{"compound": "Li2BeSiO4", "space_group": "Pc", "system": "+2.25% uniaxial strain along [010]", "observed": "unstrained Li2BeSiO4 (Pc): volume 8.88 Å³/atom (diffraction)", "method": "DFT-PBEsol", "mean atomic volume [Å^3/atom]": 9.0}